Computed values

Experiment gives FeO (Fm-3m) an ordered moment of 4.03 μB (for Fe, for the composition Fe₀.₉₉O, at 8 K, by neutron diffraction, on a powder). We ran r²SCAN on FeO (space group P4/nmm) and found that its largest atomic moment is 3.47 μB, its magnetisation is 0.00 T and its size of the spin polarisation at Fermi level is 0.0 %. We ran r²SCAN+rVV10 on LuRh3 (space group Pm-3m) and found that its width of the clear window above the lowest plasmon is 0.00 eV, its width of the hyperbolic range of photon energy is 0.00 eV, its chroma C* is 3, its lightness L* is 89, its redness a* is -1 and its yellowness b* is 3. We ran HSE06 on NH4Cl3 (space group Pnma) and found that its calculated least direct gap is 4.13 eV. When NCl3 (space group P63) is calculated with optB86b-vdW, the formation energy is 0.29 eV/atom. When ZrO2 (P42/nmc) is measured, the thermal conductivity is 2.5 W/(m K) (tetragonal, ceramic, 293 K, Y2O3-stabilised (Y-TZP)). We ran Boltzmann equation in PET-OMAD (on a structure that the potential relaxed and DFT didn't) on ZrO2 (space group P42/nmc) (temperature: 300) and found that its mean lattice thermal conductivity at 300 K by the Boltzmann equation in a learned potential is 5.50 W/(m K), its lattice thermal conductivity in its best direction at 300 K by the Boltzmann equation in a learned potential is 6.20 W/(m K), its lattice thermal conductivity in its worst direction at 300 K by the Boltzmann equation in a learned potential is 4.30 W/(m K), its ratio of the best direction's lattice thermal conductivity to the worst's at 300 K by the Boltzmann equation in a learned potential is 1.43, its mean lattice thermal conductivity with one isotope of each element at 300 K by the Boltzmann equation in a learned potential is 5.60 W/(m K) and its mean width of the phonons, as a share of their frequency, at 300 K by the Boltzmann equation in a learned potential is 4.9 %. We ran r²SCAN+rVV10 on SnCSb (space group P-3m1) and found that its magnetic moment is 0.00 μB/atom. We ran HSE06 on RbSeO2F (space group P21/m) and found that its calculated band gap is 4.96 eV. We ran PBEsol on BaAg2Tl (space group Pmma) and found that its logarithmic mean energy of the phonons that couple is 6.5 meV, its London penetration depth without defects is 54 nm, its coherence length without defects is 871 nm and its product of λ and the phonons' mean square energy is 33 meV². Experimentally, Li3Bi (Fm-3m) has a band gap of 0.7 eV (thermal gap). When cubic Li3Bi is calculated with G0W0 with spin-orbit coupling, the calculated band gap is 0.66 eV. When MgBeSi (space group P4/nmm) is calculated with r²SCAN, the magnetic moment is 0.00 μB/atom. When BeB2N2 (space group P3m1) is calculated with r²SCAN, the calculated least direct gap is 3.89 eV. In the lab, GaAs (F-43m) shows a formation enthalpy of -17 kcal/mol (298 K). We ran HSE06 on wurtzite GaAs and found that its formation energy is -0.44 eV/atom. When TiPtAl (space group P63/mmc) is calculated with r²SCAN, the density is 9.75 g/cm³, the energy above competing phases is 9 meV/atom, the cohesive energy is 5.64 eV/atom and the states at Fermi level is 0.48 per eV per atom. When Mn3SeS2 (space group Immm) is calculated with HSE06, the calculated band gap is 2.54 eV. We ran r²SCAN on Na4Ti11O24 (space group Cmcm) (remark: without LO-TO splitting) and found that its highest zone-center phonon is 976 cm-1. When Ac3CuGeO7 (space group P63) is calculated with r²SCAN, of the electrons alone, at long wavelengths, the refractive index is 2.063 and the birefringence is 0.049.